[r2SCAN meta-GGA] DyGa2 [P6/mmm]: atomic volume = 20.6 Å³/atom [measured: volume = 20.70 Å³/atom (diffraction)]